Simulation summary

compound	space group	experiment	theory	volume [Å³ per atom]
Ga2AlN3	Cmc21	-	HSE06	11
B1 CdS	-	CdS (F-43m): volume = 24.81 Å³/atom (diffraction)	r²SCAN	20
orthorhombic Ag2CdSiS4	Pmn21, #31	-	r²SCAN	22
monoclinic La2Al7	C2/m, #12	-	r²SCAN	21
rhombohedral TbBiSe3	R3m, #160	-	r²SCAN+rVV10	29
ScSbS3	P21/m	-	r²SCAN	24
triclinic LuBi7Ti16O44	P1, #1	-	r²SCANh	12
rhombohedral Ti4V7WO28	R3, #146	-	r²SCAN	16
monoclinic MgTi5N6	C2/m, #12	-	r²SCAN	9
Sr2(CN2)Cl2	C2/m	volume = 20.98 Å³/atom (diffraction)	r²SCAN+rVV10	21
cubic Mg	Fm-3m, #225	Mg (P63/mmc): volume = 23.79 Å³/atom (diffraction)	r²SCAN	23
tetragonal LiRh2Si2	P4/mbm, #127	-	r²SCAN	13